Computed values

DFT (PBEsol) run on ordered CuIn0.5Al0.5O2 (P2/m, No. 10) finished: computed minimum vertical band gap = 0.979 eV
DFT-LDA run on barium strontium tantalum oxide Ba3SrTa2O9 (P-3m1, No. 164) finished: computed minimum vertical band gap = 3.457 eV
HSE06@PBE run on WSeTe, nanosheet, ε_biax = +1.2% in plane finished: computed minimum vertical band gap = 1.639 eV
GW (G₀W₀@PBEsol) run on B1 zinc monoxide finished: computed minimum vertical band gap = 3.096 eV [experiment: ZnO (P63mc): band gap = 3.2 eV (300 K)]
PBE0@PBE run on ordered Hg0.25Zn0.75S (Pm, No. 6), at 6 GPa finished: computed minimum vertical band gap = 3.200 eV
HSE06@PBE run on tantalum(V) oxide (Cmmm, No. 65), (100) plane strained biaxially by +2%, remaining dimensions unchanged finished: computed minimum vertical band gap = 4.423 eV [experiment: unstrained Ta2O5 (Amm2): band gap = 4.0 eV (powder, diffuse reflectance)]
DFT-LDA run on ZrSSe, sheet finished: computed minimum vertical band gap = 1.137 eV
PBEsol0 run on rock-salt barium monosulfide, at 1 GPa finished: computed minimum vertical band gap = 4.023 eV [experiment: BaS (NaCl structure, Fm-3m) at ambient pressure: smallest direct gap = 3.94 eV (2 K, at X)]
GW (G₀W₀@PBE) run on K2HF (P4/mmm, No. 123), (110) biaxial strain, ε = +3% finished: computed minimum vertical band gap = 7.189 eV
AM05 run on WMo3Se5Te3 (P3m1), at 8 GPa (remark: doubtful: the gap is so narrow that the bands may be crossed or inverted) finished: computed minimum vertical band gap = 0.972 eV
DFT-LDA run on Cs2Zn3N2Se (P6/mmm, No. 191), at 4.5 GPa finished: computed minimum vertical band gap = 0.963 eV
r2SCAN meta-GGA run on PbMgSeTe (R3m, No. 160) finished: computed minimum vertical band gap = 1.425 eV
DFT (PBE) run on Ruddlesden–Popper Li2SrNb2O7 (I4/mmm, No. 139), +1.5% uniaxial strain parallel to [001] finished: computed minimum vertical band gap = 2.045 eV
HSE06@PBE run on Ba4PdO6 (R-3c), +2.4% biaxial strain in the (10-10) plane, other dimensions held finished: computed minimum vertical band gap = 2.895 eV
HSE06@PBE run on ordered Ba0.5Ca0.5O (P4/mmm, No. 123), lattice fixed to that of BaSrO2 finished: computed minimum vertical band gap = 4.111 eV
DFT (PBEsol) run on Cd3ZnTe4 (P-43m) finished: computed minimum vertical band gap = 0.752 eV
HSEsol run on SnC (P63mc) finished: computed minimum vertical band gap = 1.539 eV
HSE06@PBE run on ordered Hg0.5Zn0.5S (R3m, No. 160), at 6 GPa finished: computed minimum vertical band gap = 1.482 eV
DFT-LDA run on YAuO2 (P63/mmc), +3% biaxial strain in the (0001) plane finished: computed minimum vertical band gap = 2.696 eV
r2SCAN meta-GGA run on Sr2ZrTiO6 (P4/mmm), at 15 GPa finished: computed minimum vertical band gap = 3.105 eV
PBE0 run on rubidium zinc arsenide RbZn4As3 (P4/mmm, No. 123) finished: computed minimum vertical band gap = 1.238 eV [experiment: band gap = 0.58 eV (polycrystal, Arrhenius fit of intrinsic resistivity above 595 K)]
HSE06+D3(BJ) run on Mg4As2O9 (P-3c1), -3.6% biaxial strain in the (0001) plane, other dimensions held finished: computed minimum vertical band gap = 5.525 eV
WC run on wurtzite zinc telluride (P6_3mc, No. 186) finished: computed minimum vertical band gap = 1.233 eV [experiment: ZnTe (P63mc): band gap = 2.3 eV (nanostructure, micro-photoluminescence of single nanowires at room temperature)]
HSE06 hybrid DFT run on Janus SnSSe (P3m1), +2.4% uniaxial strain along [11-20] finished: computed minimum vertical band gap = 1.787 eV
HSE06@PBE run on 8H-zinc(II) sulfide finished: computed minimum vertical band gap = 3.179 eV [experiment: band gap = 3.83 eV (8H)]
GW (G₀W₀@PBE) run on GaAl2P2As (P3m1, No. 156) finished: computed minimum vertical band gap = 2.769 eV
HSE06@PBE run on BN (P-6m2), +4.5% biaxial strain in the (0001) plane, other dimensions held finished: computed minimum vertical band gap = 5.482 eV [experiment: BN (hexagonal (layered), P63/mmc): smallest direct gap = 6.42 eV (film, 300 K, photocurrent excitation spectroscopy)]
rev-vdW-DF2 run on ordered CdSe0.75S0.25 (P-43m, No. 215) finished: computed minimum vertical band gap = 0.474 eV
WC run on GaBP2 (R3m, No. 160), (0001) biaxial strain, ε = +1% finished: computed minimum vertical band gap = 1.045 eV
DFT (PBEsol) run on zirconium orthogermanate (Cmmm, No. 65), under uniaxial strain of +3% in the [100] direction, other dimensions fixed finished: computed minimum vertical band gap = 1.182 eV
GW (G₀W₀@PBE) run on lithium fluoride (F-43m, No. 216), at 6 GPa finished: computed minimum vertical band gap = 12.66 eV [experiment: LiF (Fm-3m) at ambient pressure: band gap = 13.7 eV (single crystal, optical absorption)]
HSE06 hybrid DFT run on potassium copper selenide K5CuSe3 (P-62m, No. 189) finished: computed minimum vertical band gap = 1.690 eV